Simulation summary

Measurements on BaCuScS3 (Cmcm) find a band gap of 2.06 eV (powder, diffuse reflection spectroscopy). HSE06 gives BaCuScS3 [Cmcm] a computed bandgap energy of 1.8 eV.
r²SCAN gives Ca₄NiZn₃ [Pmm2, orthorhombic] a shear modulus of 17 GPa and an elastic modulus (E) of 43 GPa.
r²SCAN gives BaCuTe₂O₇ [Ama2, orthorhombic] a shear modulus of 50 GPa and an elastic modulus (E) of 126 GPa.
r²SCAN predicts that the (112) surface of Cu2BeSnS4 [I-42m] (remark: may be polar) has a surface formation energy of 0.5 J/m^2.
r²SCAN+rVV10 gives Rb₂LiNbS₄ [Fddd, orthorhombic] a net magnetization of 0.0 μB/atom.
r²SCANh predicts that ScInS₃ [Fddd, orthorhombic] has an average volume per atom of 22 A^3/atom.
r²SCAN predicts that InAsO3 [Pnma] has a volumetric mass density of 6.30 g cm⁻³, a ΔE vs. competing phases of 43 meV per atom and a cohesion energy of 4.27 eV atom⁻¹.
r²SCAN predicts that ZrGe₃ [Cmcm, orthorhombic] has a formation energy per atom of -0.4 eV atom⁻¹.
derived from diffusion Monte Carlo on cohesion (with LDA's fixed nodes) and from the RPA on formation and cohesion (on r²SCAN's orbitals) predicts that SrCa₂P₂ [P3̄m1, trigonal] has a cohesive energy missed by the RPA of 0.19 eV atom⁻¹.
r²SCAN+DMFT at 600 K predicts that InRuO₄ [P2₁/c, monoclinic] (double counting: following, bands: r2scan, kelvin: 600) has a magnetic-ion character at the poorer band edge in DMFT, set to 0 if gapless or if a wide band determines the gap of 51 %.
r²SCAN predicts that MgCu₆Al₆ [Immm, orthorhombic] has a computed Eg after Li filling of 0.00 eV.
r²SCAN predicts that Sr₂Mg₂P₃ [C2/m, monoclinic] has a shear modulus of 39 GPa and an elastic modulus (E) of 96 GPa.
r²SCAN+U gives CaMnF5 [C2/c] a shear modulus of 26 GPa and an elastic modulus (E) of 71 GPa.
the RPA on formation and cohesion (on r²SCAN's orbitals) gives HgBeS₂ [I4̄2d, tetragonal] a RPA atomization energy per atom of 3.00 eV atom⁻¹ and a RPA-calculated E_form of -0.739 eV atom⁻¹.
the relaxation of a second structure type (r²SCAN) gives half-Heusler YPdBi [F-43m] a computed KS band gap (ZrBeSi prototype structure) of 0.00 eV.
Experimentally, SnF4 (I4/mmm) has a volume of 13.01 Å³/atom (diffraction). r²SCAN+rVV10 predicts that SnF4 [I4/mmm] has an average volume per atom of 13 A^3/atom.
HSE06 gives KAlSi3O8 [P-1] a computed lowest direct bandgap of 6.91 eV.
r²SCAN predicts that the (0 0 1) surface plane of BaAl₃Si [I4mm, tetragonal] has a surface formation energy of 0.7 J/m^2.
PBEsol+DMFT at 600 K with a fixed double counting predicts that Fe₃Pd₁₃ [Amm2, orthorhombic] has a magnetic-ion character at the poorer band edge in DMFT, set to 0 if gapless or if a wide band determines the gap of 0.00 %.
HSE06 gives Ag₂HgGeTe₄ [I4̄, tetragonal] a computed lowest direct bandgap of 0.55 eV and a computed Eg^SOC of 0.28 eV.
r²SCAN+DMFT at 600 K with a fixed double counting, paramagnetic predicts that GdFeSi [P4/nmm, tetragonal] has a computed paramagnetic-phase band gap from dynamical mean-field theory of 0.0 eV, a maximum instantaneous local moment along a single axis (DMFT) of 2.00 μB and a maximum single-axis long-lived local moment of the paramagnetic phase from DMFT of 1.03 μB.
r²SCAN gives ZrFe6Ga6 [Immm] a bulk modulus B of 135 GPa.
r²SCAN+rVV10 predicts that chalcopyrite MgSiP2 [I-42d] has a formation energy per atom of -0.5 eV atom⁻¹.
HSE06 fit to orders, Monte Carlo predicts that LiNbO3-type FeInO₃ [R3c, rhombohedral] (remark: classical, and 563 K with the quantum factor) has a Néel temperature from HSE06 energy mapping of 402 K.
PBEsol+DMFT at 600 K with a fixed double counting gives Ti₅Mn₄Cu [P4/mmm, tetragonal] a magnetic-ion character at the poorer band edge in DMFT, set to 0 if gapless or if a wide band determines the gap of 0.00 % and a DMFT average long-lived local moment per Mn atom of 0.50 μB.
In experiments on OsS2 (Pa-3), the cohesive energy is 5.11 eV per atom (heats of formation) and the formation enthalpy is -34.9 kcal/mol (298 K). the RPA on formation and cohesion (on r²SCAN's orbitals) predicts that pyrite-type OsS2 [Pa-3] has a RPA atomization energy per atom of 5.17 eV atom⁻¹ and a RPA-calculated E_form of -0.45 eV atom⁻¹.
As measured, SbO2 (Pna21) has a band gap of 3.26 eV (powder, UV-vis absorption at room temperature). HSE06 predicts that beta-diantimony tetroxide [C2/c, monoclinic] has a computed lowest direct bandgap of 3.57 eV.
r²SCAN gives Th2B2C3 [Pnnm] a computed bandgap energy of 0.0 eV.
r²SCAN+rVV10 gives Y2SiSe [I41/amd] a formation energy per atom of -1.5 eV atom⁻¹.
DD-r²SCANH with spin-orbit coupling predicts that PbGa₂O₄ [Ama2, orthorhombic] has a computed bandgap energy of 5.6 eV.
HSE06 predicts that Sr₂Sn [Fm3̄m, cubic] has a formation energy per atom of -0.7 eV atom⁻¹.
HSE06 predicts that CaMg2(PO4)2 [P-3] has a computed bandgap energy of 6.8 eV.